Computed values

Crystal & Space group & Functional & Result & measured \\
\hline
CdBeTe$_{2}$ & Pna2$_{1}$ & HSE06 & calculated band gap E$_{g}$ 2.68 eV & - \\
Rb$_{2}$CuRhBr$_{6}$ & Fm$\bar{3}$m & HSEsol & formation energy -1.08 eV atom⁻¹ & - \\
double perovskite Sr$_{2}$NiWO$_{6}$ & I4/m & PBE & volume 12.5 Å3/atom & volume = 12.22 Å³/atom (diffraction) \\
MnPtF6 & Fm-3m & r2SCAN & formation energy -2.08 eV atom⁻¹ & - \\
Th3P4-type Th$_{3}$As$_{4}$ & - & r2SCAN+U & calculated density 9.37 g/cm³ & - \\
SrEu$_{2}$Cl$_{6}$ & Immm & r2SCAN & formation energy -2.78 eV atom⁻¹ & - \\
YHf2NbO8 & P1 & r2SCAN & calculated density 7.81 g/cm³; cohesive energy E$_{c}$ 7.40 eV atom⁻¹ & - \\
SO$_{2}$Cl$_{2}$ & Fdd2 & r2SCAN+D4 & formation energy -0.85 eV atom⁻¹ & - \\
Ag$_{2}$CaTiO$_{4}$ & Pnnm & PBE & net spin moment 0.00 Bohr magnetons per atom & - \\
AlTa$_{3}$O$_{8}$ & Cmmm & r2SCAN & K$_{0}$ 266 GPa & - \\
K$_{2}$PdTe$_{2}$ & Immm & HSE06 & calculated band gap E$_{g}$ 0.93 eV & - \\
KNaPtAs$_{2}$ & P$\bar{1}$ & r2SCAN & volume 21.8 Å3/atom & - \\
Li$_{6}$CoAl$_{3}$ & P4/mmm & PBE & largest local moment 0.51 Bohr magnetons; magnetisation μ$_{0M}$ 0.00 T; magnitude of the spin polarisation P at the Fermi energy 0.0 %; lowest energy among non-FM spin configurations, referenced to FM 0.0 meV per magnetic atom & - \\
Rb$_{2}$FeI$_{4}$ & P2$_{1}$ & r2SCAN & splitting between majority- and minority-spin CBMs 0.00 eV & - \\
PbCl$_{4}$ & R$\bar{3}$m & PBE & net spin moment 0.00 Bohr magnetons per atom & - \\
NaBeN & Pnma & AFQMC on cohesion (against r2SCAN+rVV10) & AFQMC correction to the cohesive energy -0.15 eV atom⁻¹ & - \\